First-principles data

crystal  space group  system  experiment  method  result
Fr₂Au  #164  (0001) surface  -  r²SCAN+rVV10  surface energy 0.10 J m⁻²
Zr₃Co₄Ge₄  #71  -  -  r2SCAN meta-GGA  average energy of a set of vacancies 1.91 eV
Ti₈CdB₁₄Sb  #164  -  -  r2SCAN meta-GGA  elongation of the equilibrium crystal shape 1; area fraction of the dominant facet family in the Wulff shape 97 %; Wulff shape sphericity Ψ 0.15
La2InSbN2  R3m  elements: In and Sb  -  HSE06 hybrid DFT  lowest In–Sb antisite pair formation energy 1.96 eV
CdSc₄Hf(AsO₄)₆  #44  neutral oxygen monovacancy (V(O)), O-rich growth conditions  -  r2SCAN meta-GGA  formation energy E_f 1.76 eV
NiPd₂Te₂  #72  (010) surface, spin-unpolarized  -  r2SCAN meta-GGA  E_vac − EF 4.64 eV
Li₄MgZr₃N₆  #166  -  -  r2SCAN meta-GGA  magnetic moment 0.00 μB/atom
Sc₁₆O₁₅  #166  -  -  r²SCAN+rVV10  cell volume per atom 11.3 Å³ per atom
GdTiTaO₆  #14  -  -  r2SCAN meta-GGA  ΔHf -3.45 eV/atom
HfTiNbSnB₅  #187  -  -  r2SCAN meta-GGA  shear modulus G 150 GPa; modulus of elasticity 359 GPa
Co₃GeSi₂  #191  (303̄1) surface, spin-unpolarized  -  r2SCAN meta-GGA  surface energy 2.09 J m⁻²
Cu₂NiAl  #51  -  -  r2SCAN meta-GGA  ΔHf -0.29 eV/atom
KMoS2  P2/m  -  -  HSE06 hybrid DFT  computed bandgap energy 1.38 eV
ThMgAl44Si14  P4/m  -  -  DFT (PBEsol)  cell volume per atom 16.1 Å³ per atom
KNaGaAlF₆  #160  -  -  r2SCAN meta-GGA  magnetic moment 0.00 μB/atom
Ti₉In₄C₆  #156  (0001) surface  -  r2SCAN meta-GGA  surface energy 0.59 J m⁻²
Zr₂TaSi  #86  -  -  r2SCAN meta-GGA  cell volume per atom 19.2 Å³ per atom
CaMg₃Te₄  #166  -  -  r2SCAN meta-GGA  K0 47 GPa
Na2In2Te3  C2/m  neutral Te vacancy, Te-rich  -  r2SCAN meta-GGA  formation energy E_f 2.01 eV
clinopyroxene MgGeO3  C2/c  -  MgGeO3 (Pbca): optical gap 5.68 eV (polycrystal, 295 K, diffuse reflectance)  HSE06 hybrid DFT  computed smallest direct gap 4.73 eV; computed band-gap energy (incl. SOC) 4.59 eV
ScSbO₄  #13  -  -  r²SCAN+rVV10  shear modulus G 103 GPa; modulus of elasticity 264 GPa
Li₈Ge₂TeSe₇  #11  -  -  r²SCAN+rVV10  shear modulus G 14 GPa; modulus of elasticity 36 GPa
In3AlN4  Pmn21  -  -  r2SCAN meta-GGA  cell volume per atom 14.1 Å³ per atom
Ca2SnO4  Pbam  (111) surface  -  r2SCAN meta-GGA  adsorption energy of the undissociated H₂ molecule with the r²SCAN meta-GGA -0.16 eV
Ba₃AlO₃NH₂  #62  -  -  HSE06 hybrid DFT  computed smallest direct gap 4.57 eV
SrBePH  P3m1  -  -  a search for surface states (r²SCAN)  computed extent of unoccupied surface states into the band gap 0.31 eV; computed intrusion of filled surface bands into the bulk gap 0.00 eV; computed total in-gap energy width of surface states 0.31 eV
LaIr₄Hg  #186  spin-unpolarized  -  r2SCAN meta-GGA  cell volume per atom 18.1 Å³ per atom
Cu3O4  C2/m  (100) surface  -  r²SCAN+U+rVV10  surface energy 0.82 J m⁻²
HgV₂O₆  #2  (133̄) surface  -  r²SCAN+rVV10  surface energy 0.64 J m⁻²
TcBe3  P63/mmc  (10-10) surface  -  r2SCAN meta-GGA  E_vac − EF 5.14 eV
RuTeSe  P213  -  -  r²SCAN+rVV10  mass density 8.60 g cm⁻³; energy relative to the most stable decomposition products 12 meV/atom; energy of cohesion 4.41 eV/atom
NbW3Mo2  Imma  -  -  r2SCAN meta-GGA  shear modulus G 129 GPa; modulus of elasticity 336 GPa